HfTiC2 (hafnium titanium carbide) (P4/mmm), Mn atom occupying a Ti lattice site, 25% Mn by DFT-LDA (remark: doubtful: the average over energy may be far from the value at the Fermi level itself, and can even change the other way) → density of states within about 0.4 eV of the Fermi level 0.212 states/eV per atom
zinc-blende CdS (110) (F-43m), 12.4 Å film by hybrid DFT (HSE06) → calculated band gap 2.6 eV [expt.: bulk CdS (sphalerite, F-43m): band gap = 2.42 eV (298 K)]
LuNi2B2C (I4/mmm) by DFT-LDA → lattice constant a 3.402 Å, lattice constant c 10.38 Å, density 9.011 g/cm³, mean distance to the nearest neighbour 1.819 Å, shortest distance between two atoms 1.479 Å [expt.: a = 3.464, c = 10.631 Å (diffraction)]
LiC12 (lithium carbide) (P6/mmm), 2D sheet, 2 layers by DFT-LDA → work function 3.6 eV
NiCdSb4 (P21/c), (001) surface, 6.6 Å film by DFT (PBE) → mean distance to the nearest neighbour 2.592 Å, distance between the film's outermost nuclei 4.869 Å, shortest distance between two atoms 2.545 Å
TiMoSi4 (F222), (110) surface, 8.2 Å film by PET-OMAD-S (machine-learned potential) → surface energy 2.5 J/m2
ZrTiTe4 (C2/m) by r²SCAN+rVV10 → density of states within about 0.4 eV of the Fermi level 0.361 states/eV per atom
GeBi2Te4 (R-3m), sheet, 2 layers by rev-vdW-DF2 → cleavage energy 0.3 J/m2
vysotskite (PdS) (P42/m) by DFT (PBE) → lattice constant a 6.508 Å, lattice constant c 6.666 Å [expt.: a = 6.429, c = 6.608 Å (PdS type, tP16)]
alpha-cristobalite GeO2 (P41212) by DFT (PBEsol) (remark: doubtful: it includes the strain energy of another functional's geometry) → formation energy -1.5 eV/atom [expt.: GeO2 (phase not stated): formation enthalpy = -535 kJ/mol]
Ge3Si (P1), As atom occupying a Ge lattice site (site 1 of 9), 1 in 27 by DFT (PBE) (remark: doubtful: it includes the strain energy of another functional's geometry) → substitution energy 0.5 eV
MgZnF4 (magnesium zinc fluoride) (P-421m), Sb atom occupying a Zn lattice site, 1 in 4 by MS2 → net spin moment of the cell 1 μB, largest spin moment on one atom 0.330 μB
MoO3-II, 2D sheet, 1 layer by vdW-DF2 → electron effective mass 0.64 m_e
Si4GeC3 (P-43m), neutral C antisite on the Ge site, 32-atom cell, from the pure elements by DFT (PBE) (remark: doubtful: it includes the strain energy of another functional's geometry) → formation energy -3.5 eV
NbAsP (C2/m), neutral As antisite on the Nb site, 36-atom cell by DFT (PBEsol) → density of states within about 0.4 eV of the Fermi level 0.254 states/eV per atom
AlB3N4 (P-43m) by rev-vdW-DF2 → volume 7 Å³/atom
LaRhGe3 (lanthanum rhodium germanide) (Fmm2), neutral Ge-site vacancy (5-fold site), under +1.2% of biaxial strain in the (110) plane (on the ordered crystal's own axes), 25-atom cell, from the pure elements by DFT (PBEsol) → formation energy 2.0 eV
La4Se3S (Pm-3m), I atom occupying a S lattice site, 1 in 4 by DFT (r2SCAN) → density of states within about 0.4 eV of the Fermi level 0.594 states/eV per atom
TaS2 (tantalum sulfide) (R-3m), 2D sheet, 2 layers by rSCAN → density of states at the Fermi level 0.453 states/eV per atom
HgZnS2 (mercury zinc sulfide) (P63mc) by DFT (PBEsol) → calculated widest gap near the Fermi level 0.321 eV, calculated gap between filled and empty levels 0.321 eV
In2AlPSb2 (Cm) by DFT (PBEsol) (remark: doubtful: the gap is so narrow that the bands may be inverted) → hole mass (harmonic mean over directions) 0.071 m_e
HfTiN2 (hafnium titanium nitride) (P4/mmm), (110) face, 8.8 Å film by RPBE → density of states within about 0.2 eV of the Fermi level 0.517 states/eV per atom
Sb2S3 (C2/m), sheet, 1 layer by DFT (r2SCAN) → ionization potential 6.3 eV
MgZnSiS4 (Imma) by MACE-MPA-0 (machine-learned potential) → elastic Debye temperature 374.0 K
hexagonal-diamond Ge (P63/mmc), (11-20) surface, 10.0 Å film, hydrogen-capped by DFT (PBEsol) → surface energy relative to the bulk and H2 molecules 0.376 J/m²
HfTi7N4 (Amm2) by DFT (r2SCAN) → lattice constant a 6.108 Å, lattice constant b 6.984 Å, lattice constant c 7.130 Å
zinc-blende GaAs (F-43m), (110) surface, 10.0 Å film by HSE03 → ionization potential 5.2 eV [expt.: ionisation energy = 5.5 eV (zinc blende, single crystal, (110) face, cleaved in UHV)]
Ge2Si2C (Cm), Bi atom occupying a Ge lattice site (next to 4 Ge), 1 in 12 by DFT (PBE) → density of states within about 0.4 eV of the Fermi level 0.228 states/eV per atom
AgAl (Pm), neutral Ag vacancy (site 4 of 4), 32-atom cell by DFT (r2SCAN) → density of states within about 0.4 eV of the Fermi level 0.304 states/eV per atom
SnGeSTe (Cm) by DFT (PBE) → electron effective mass 0.23 m_e
AlSnN2H (P-6m2), neutral H-site vacancy, 30-atom cell by rSCAN (remark: doubtful: the moment doesn't fit the electron count, so bands are partly filled on this k-mesh) → net spin moment of the cell 0.690 μB, largest spin moment on one atom 0.025 μB
Sn3S2Se4 (P3m1), neutral Sn-site vacancy (site 3 of 3), 36-atom cell by PBE+D3(BJ) → mean outward shift of the defect site's first shell of neighbours -0.263 Å, largest shift of a host atom 1.561 Å